Measurements on O5TaV (Pnma) at ambient pressure find a volume of 16.19 Å³/atom (diffraction). O5TaV (I4mm, #107) (P = 6 GPa) was studied in PET-MAD-S 1.6+D3(BJ) (machine-learned potential), where its volume equals 16.2 Å³/atom.
HfO9Sr3Zr2 (P4/mmm, #123) (+2% strain applied along the [001] axis) was studied in PET-OMat-S (machine-learned potential), where its volume equals 14.6 Å³/atom.
C2Ge2PbSi3 (P3m1, #156) (P = 4 GPa) was studied in DFT-PBE, where its volume equals 15.9 Å³/atom.
Within DFT-PBE, ordered AgAsS1.5Te1.5 (Cm, #8) is found to have a volume of 30.8 Å³/atom.
Within DFT-PBE, Ni4Pt3 (C2/m, #12) (ferromagnetic order) is found to have a volume of 13.2 Å³/atom.
Within DFT-PBE, CuF4Tl (R-3m, #166) is found to have a volume of 13.8 Å³/atom.
Ga2AlSb3 (Imm2) (at 6 GPa) was studied in PBE+D3(BJ), where its volume equals 26.6 Å³/atom.
Mo3S2Te6V (Pmm2, #25) (ε_biax = -3% in the (010) plane) was studied in DFT (LDA), where its volume equals 22.0 Å³/atom.
O8Si3Zr (C2, #5) (P = 9 GPa) was studied in rigid-ion Morse (force field) (remark: doubtful), where its volume equals 10.1 Å³/atom.
Within DFT-r2SCAN, TiZr2Al (R-3m) is found to have a volume of 20.0 Å³/atom.
HfO6Pb2Sn (Pmm2, #25) was studied in DFT-PBEsol, where its volume equals 13.9 Å³/atom.
Within PBEsol+D3, ordered Ga0.25Al0.75N (P-43m, #215) (P = 12 GPa) is found to have a volume of 10.1 Å³/atom.
Within EAM (force field), CoCu2Pt3 (P3m1, #156) (ε_biax = -4.5% in the (11-20) plane) is found to have a volume of 12.6 Å³/atom.
Cd3S2Se (C2, #5) was studied in PBE+D3(BJ) (remark: doubtful), where its volume equals 22.0 Å³/atom.
Within MACE-MPA-0 (machine-learned potential), AlLu4NbO10 (Cc, #9) (ε_biax = +3% in the (001) plane) is found to have a volume of 14.8 Å³/atom.
Within r²SCAN+rVV10, ordered Sn0.125Si0.375Ge0.5 (R3m, #160) is found to have a volume of 23.0 Å³/atom.